Calculated properties

We ran HSE12 on WPb2O5 in C2/c and found that its polycrystalline transverse sound velocity is 1.887 km s⁻¹ and its θD from the mean sound velocity is 254.6 K. We ran DFT (PBEsol) on Cd2GeO4 in C2/m and found that its polycrystalline transverse sound velocity is 2.178 km s⁻¹ and its θD from the mean sound velocity is 321.2 K. We ran MACE-MPA-0 (machine-learned potential) on TlIn3P2Bi2 in C2 and found that its polycrystalline transverse sound velocity is 1.464 km s⁻¹ and its θD from the mean sound velocity is 153.1 K. We ran optPBE-vdW on PbK2Br4 in C2/m (remark: doubtful: it relaxed to a cell whose proportions differ from the given one's by over 8%) and found that its polycrystalline transverse sound velocity is 1.282 km s⁻¹ and its θD from the mean sound velocity is 129.1 K. We ran DFT (PBEsol) on Zn3CaO4 in Pm-3m and found that its polycrystalline transverse sound velocity is 3.683 km s⁻¹ and its θD from the mean sound velocity is 554.2 K. We ran DFT (PBEsol) on Ga2InNAs2 in Imm2 and found that its polycrystalline transverse sound velocity is 2.624 km s⁻¹ and its θD from the mean sound velocity is 321.9 K. We ran r2SCAN+D3(BJ) on Y2AsPSe8 in C2 and found that its polycrystalline transverse sound velocity is 1.704 km s⁻¹ and its θD from the mean sound velocity is 191.1 K. We ran PET-OMat-S (machine-learned potential) on Zn3MgS2SeTe in Pm and found that its polycrystalline transverse sound velocity is 2.346 km s⁻¹ and its θD from the mean sound velocity is 270.4 K. When GaInPAs in Pmm2 is calculated with DFT (PBEsol), the polycrystalline transverse sound velocity is 2.693 km s⁻¹ and the θD from the mean sound velocity is 309.5 K. We ran DFT (PBEsol) on AuSrBaO2I in C2/m and found that its polycrystalline transverse sound velocity is 1.592 km s⁻¹, its θD from the mean sound velocity is 180.0 K and its hole eff. mass (directional harmonic avg.) is 4.205 m0. When AgNiPt8 in P2/m is calculated with EAM (force field), the polycrystalline transverse sound velocity is 1.835 km s⁻¹ and the θD from the mean sound velocity is 251.8 K. When AgSrI5Br in P1 is calculated with PET-OMAD-S (machine-learned potential), the polycrystalline transverse sound velocity is 0.949 km s⁻¹ and the θD from the mean sound velocity is 92.11 K. We ran PET-OMAD-S (machine-learned potential) on Al4Ru5IrMo2 in I4/mmm and found that its polycrystalline transverse sound velocity is 3.366 km s⁻¹ and its θD from the mean sound velocity is 468.7 K. We ran DFT (PBEsol) on rock-salt TiC and found that its polycrystalline transverse sound velocity is 6.095 km s⁻¹ and its θD from the mean sound velocity is 934.6 K. Experiment gives it a transverse speed of sound of 6.1 km/s (ceramic, 96% dense, pulse-echo ultrasonic) and a Debye temperature of 935 K (single crystal, 295 K, from elastic constants, ultrasonic coherent pulse/cw velocities along [110]). We ran DFT (PBEsol) on Au2Co2Mo in P-3m1 and found that its polycrystalline transverse sound velocity is 1.647 km s⁻¹ and its θD from the mean sound velocity is 229.0 K. We ran DFT (PBEsol) on MgPbSSe in C2/m and found that its polycrystalline transverse sound velocity is 2.230 km s⁻¹ and its θD from the mean sound velocity is 260.8 K. We ran DFT (PBEsol) on HfSr2Se4 in Pbam and found that its polycrystalline transverse sound velocity is 2.098 km s⁻¹ and its θD from the mean sound velocity is 230.9 K. We ran DFT (PBEsol) on CaLi2Br4 in C2/m and found that its polycrystalline transverse sound velocity is 1.387 km s⁻¹ and its θD from the mean sound velocity is 152.1 K. When In2Zn2LaBa in P-3m1 is calculated with HSE12, the polycrystalline transverse sound velocity is 2.183 km s⁻¹ and the θD from the mean sound velocity is 234.1 K. We ran hybrid DFT (HSE06) on W2CoNi in Pmm2 and found that its polycrystalline transverse sound velocity is 2.398 km s⁻¹ and its θD from the mean sound velocity is 343.8 K. We ran DFT (PBEsol) on In2MnS2Se2 in P1 and found that its polycrystalline transverse sound velocity is 1.802 km s⁻¹ and its θD from the mean sound velocity is 203.3 K. We ran hybrid DFT (HSE06) on Au2NaKS2 in Amm2 and found that its polycrystalline transverse sound velocity is 0.916 km s⁻¹ and its θD from the mean sound velocity is 101.9 K. We ran DFT (PBEsol) on ZnInAlSeS3 in P1 and found that its polycrystalline transverse sound velocity is 2.404 km s⁻¹ and its θD from the mean sound velocity is 280.4 K. When Ru4VTi3 in Im-3m is calculated with DFT (r2SCAN), the polycrystalline transverse sound velocity is 3.602 km s⁻¹, the θD from the mean sound velocity is 494.7 K and the near-Fermi-level density of states (DOS, window half-width ≈ 0.4 eV) is 0.756 states/eV per atom. We ran DFT (PBEsol) on Hg3TeS2 in C2 and found that its polycrystalline transverse sound velocity is 1.204 km s⁻¹ and its θD from the mean sound velocity is 134.5 K. When AuGaO3 in Cmmm is calculated with DFT (PBEsol), the polycrystalline transverse sound velocity is 2.851 km s⁻¹ and the θD from the mean sound velocity is 420.7 K. We ran MACE-MPA-0 (machine-learned potential) on YSc2AlO6 in R3 and found that its polycrystalline transverse sound velocity is 4.258 km s⁻¹ and its θD from the mean sound velocity is 603.5 K. We ran MACE-MPA-0 (machine-learned potential) on Ba3Sr3B2P2O6 in P-6m2 and found that its polycrystalline transverse sound velocity is 2.788 km s⁻¹ and its θD from the mean sound velocity is 335.0 K. We ran DFT (r2SCAN) on ZnMg3Cd2Se6 in P1 and found that its polycrystalline transverse sound velocity is 2.038 km s⁻¹ and its θD from the mean sound velocity is 228.8 K. When Cd3Zn2SeS3Te in Cm is calculated with Stillinger-Weber (force field), the polycrystalline transverse sound velocity is 2.551 km s⁻¹ and the θD from the mean sound velocity is 290.0 K. When Sn2HfGeO8 in P2/m is calculated with DFT (PBEsol), the polycrystalline transverse sound velocity is 3.675 km s⁻¹ and the θD from the mean sound velocity is 540.4 K. We ran DFT (PBEsol) on SnCa2GeSe4 in P2/m and found that its polycrystalline transverse sound velocity is 2.593 km s⁻¹ and its θD from the mean sound velocity is 292.9 K.